Calculated properties

## ZrS2 (space group Fm-3m)
GFN1-xTB (tight binding) results
mean atomic volume: 20.4 A^3/atom

## zinc-blende cadmium(II) selenide
GW (G0W0@PBE) results
computed band gap: 1.30 eV
measured: band gap = 1.7 eV (sphalerite, 300 K, direct)

## GaAl2Sb3 (space group Imm2)
LDA results
remark: without LO-TO splitting
highest-frequency Γ mode without LO–TO splitting: 323 cm⁻¹

## AsHg2PSr (space group P4mm, no. 99)
RPBE results
remark: doubtful
average DOS within approximately ±0.2 eV of the Fermi level: 0.064 states/eV per atom

## Cd2MgO4Zn (space group P3m1, no. 156)
PET-OMat-S (machine-learned potential) results
mean atomic volume: 14.6 A^3/atom

## HfNiO3 (space group R-3, no. 148), on the lattice of NiTiO3
PBE results
directionally averaged hole effective mass (harmonic mean): 1.837 m_0
largest local magnetic moment (spin contribution): 1.548 μ_B

## BInP2 (space group R3m, no. 160), -1.2% biaxial strain in the (0001) plane
PET-MAD-S 1.6 (machine-learned potential) results
strain-induced change in total energy: 2.605 meV/atom
mean in-plane stress σ∥ (positive = tensile): -1.862 GPa

## Sb2Sn3 (space group Pn-3m, no. 224), -1% biaxial strain in the (001) plane
PBEsol results
remark: doubtful: the k-mesh, or the interpolation on it, may be too coarse
average DOS within approximately ±0.2 eV of the Fermi level: 0.326 states/eV per atom

## aluminum orthotantalate (space group Cmc21, no. 36), +0.75% biaxial strain in the (001) plane
PET-OMat-S (machine-learned potential) results
mean atomic volume: 12.3 A^3/atom
measured: unstrained AlTaO4 (C2/m): volume = 11.73 Å³/atom (diffraction)

## GeO2Sn (space group Cm, no. 8)
GW (G0W0@PBE) results
computed Eg (direct): 2.680 eV

## Li2NbO7SrTa (space group Cmmm, no. 65)
MACE-MPA-0 (machine-learned potential) results
mean atomic volume: 12.4 A^3/atom

## barium iron tantalate (space group Fm-3m, no. 225)
PBE results
remark: doubtful: the gap is so narrow that the bands may be inverted
directionally averaged hole effective mass (harmonic mean): 0.708 m_0

## Hf2MoN4Ti (space group R3m, no. 160)
PBE results
mean atomic volume: 10.8 A^3/atom

## FeRuSi2Y2 (space group P-4m2, no. 115)
PBEsol results
mean atomic volume: 18.0 A^3/atom

## SnGeSeTe, sheet
PET-OMat-S (machine-learned potential) results
remark: doubtful: it includes the strain energy of another functional's geometry
formation energy: -0.21 eV per atom

## AlBCS (space group P3m1)
rVV10 results
mean atomic volume: 12.3 A^3/atom

## rock-salt lanthanum monobismuthide, on the lattice of LaSb
PET-OMAD-S (machine-learned potential) results
single-crystal elastic constant C11: 114.3 GPa
single-crystal elastic constant C12: 4.39 GPa
single-crystal elastic constant C44: -9.46 GPa

## MnV2O4 (space group Fd-3m)
optB86b-vdW+U results
largest local magnetic moment (spin contribution): 4.496 μ_B
measured: ordered moment = 4.2 μB (for Mn, roughly, at 5 K, by neutron diffraction, on a powder)

## GeSi2O6 (space group C222)
PBEsol results
mean atomic volume: 14.7 A^3/atom

## B2C2GaMg (space group Pmm2, no. 25)
PET-OMat-S (machine-learned potential) results
softest optical mode frequency at q = 0 (negative if unstable): 40.56 cm⁻¹

## Cd6TeS3Se2 (space group Cm), -1% biaxial strain in the (001) plane
r2SCAN results
strain-induced change in total energy: 1.151 meV/atom
mean in-plane stress σ∥ (positive = tensile): -0.659 GPa

## AlGaPSb (space group Pmm2, no. 25)
PBEsol results
mean atomic volume: 24.3 A^3/atom

## Mn2Te3 (space group R-3c, no. 167), +1.6% biaxial strain in the (0001) plane, other dimensions held
PBEsol results
average DOS within approximately ±0.2 eV of the Fermi level: 0.721 states/eV per atom
largest local magnetic moment (spin contribution): 2.963 μ_B
strain-induced change in total energy: 2.960 meV/atom
mean in-plane stress σ∥ (positive = tensile): 1.386 GPa

## Bi2MnTe4, sheet
r2SCAN results
remark: without LO-TO splitting
highest-frequency Γ mode without LO–TO splitting: 159 cm⁻¹

## copper dichloride (space group P21/c, no. 14)
PBE results
average DOS within approximately ±0.2 eV of the Fermi level: 0.630 states/eV per atom

## BiF5Li2 (space group I4/m, no. 87)
SevenNet-l3i5+D3(BJ) (machine-learned potential) results
formation energy: -2.71 eV per atom

## CN2V2W (space group Amm2, no. 38), +4.5% biaxial strain in the (001) plane
PET-OMat-S (machine-learned potential) results
mean atomic volume: 10.0 A^3/atom

## Nb3O8Ti (space group Immm, no. 71), -1% biaxial strain in the (001) plane
r2SCAN results
average DOS within approximately ±0.4 eV of the Fermi level: 0.316 states/eV per atom
strain-induced change in total energy: 4.496 meV/atom
mean in-plane stress σ∥ (positive = tensile): -6.156 GPa

## LiMg2Tl (space group Fm-3m, no. 225)
r2SCAN results
average DOS within approximately ±0.2 eV of the Fermi level: 0.223 states/eV per atom
average Fermi velocity: 7.047 10⁵ m/s

## lead zirconate titanate 50/50 (space group Amm2, no. 38), +1% uniaxial strain along [010]
PBE results
longest Pb bond length in the first coordination shell: 3.041 Å
mean strain normal to the load axis: -0.723 %

## Fe4NbSc (space group F-43m, no. 216)
PBE results
mean atomic volume: 13.6 A^3/atom

## Cd2ZnSeTe2 (space group Imm2)
PBE results
directionally averaged hole effective mass (harmonic mean): 0.140 m_0